First-principles data

LiEuF3 (space group #221) by r2SCAN meta-GGA -> volume 11.1 Å³ per atom
KRhH2Cl8 (space group #2) by r2SCAN+rVV10 -> volume 21.6 Å³ per atom
YPd4P2 (space group #65) by r2SCAN meta-GGA -> volume 16.0 Å³ per atom
Ge2Nb2O7 (space group #4) by r2SCAN meta-GGA -> volume 13.7 Å³ per atom
CoHf2N2 (space group #139) by r2SCAN meta-GGA -> volume 11.7 Å³ per atom
CsCoMo2O8 (space group #12) by r2SCAN+U -> volume 17.5 Å³ per atom
La2MgPdO6 (space group #14) by r2SCAN meta-GGA -> volume 12.3 Å³ per atom
Ge2OF2 (space group C2/m) by r2SCAN+rVV10 -> volume 15.8 Å³ per atom
C16H20Fe4MoN4O20 (space group I-42m) by r2SCAN+rVV10 -> volume 10.0 Å³ per atom
Sc4Bi3Sb (space group P2/c) by r2SCAN+rVV10 -> volume 26.4 Å³ per atom
AgNi2Se3 (space group #164) by r2SCAN meta-GGA -> volume 18.4 Å³ per atom
Ba2PuSbO6 (space group I4/m) by r2SCAN meta-GGA -> volume 15.7 Å³ per atom
Mn4O7F (space group #7) by r2SCAN+U -> volume 9.6 Å³ per atom
Sr2CmRuO6 (space group #14) by r2SCAN meta-GGA -> volume 14.1 Å³ per atom
NaIn3S5 (space group #55) by r2SCAN meta-GGA -> volume 21.5 Å³ per atom
BiInS2 (space group #166) by r2SCAN+rVV10 -> volume 25.6 Å³ per atom
Mg2NF (space group R-3m) by r2SCAN meta-GGA -> volume 11.0 Å³ per atom [lab value: Mg2NF (I41/amd): volume 11.00 Å³/atom (diffraction)]
C4H10Cl4S2Te (space group P21) by r2SCAN+rVV10 -> volume 14.3 Å³ per atom [lab value: volume 14.54 Å³/atom (120 K, diffraction)]
Ni2RhIrAl4 (space group R-3m) by r2SCAN meta-GGA -> volume 12.7 Å³ per atom
Ti3TeI4Br3 (space group #156) by r2SCAN+U+rVV10 -> volume 32.3 Å³ per atom
Ir2Te3 (space group #60) by r2SCAN meta-GGA -> volume 22.5 Å³ per atom
YFe2GeC (space group #63) by r2SCAN meta-GGA -> volume 14.2 Å³ per atom
CrIr3 (space group #194) by r2SCAN meta-GGA -> volume 13.7 Å³ per atom
Ag3Al4 (space group #166) by r2SCAN meta-GGA -> volume 16.5 Å³ per atom
Na3PaHf2Se6 (space group C2/m) by r2SCAN meta-GGA -> volume 23.4 Å³ per atom
PaGeS4 (space group #141) by r2SCAN meta-GGA -> volume 24.6 Å³ per atom
La3NiGa5 (space group #189) by r2SCAN meta-GGA -> volume 22.2 Å³ per atom
Pb2HIO6 (space group #1) by r2SCAN meta-GGA -> volume 14.2 Å³ per atom
Zr4NS5 (space group C2/m) by r2SCAN meta-GGA -> volume 19.1 Å³ per atom
HfPd2Cu (space group #59) by r2SCAN meta-GGA -> volume 15.3 Å³ per atom
Sc4CoCu3 (space group #123) by r2SCAN meta-GGA -> volume 16.6 Å³ per atom
FrNa2SbS4 (space group #121) by r2SCAN+rVV10 -> volume 30.0 Å³ per atom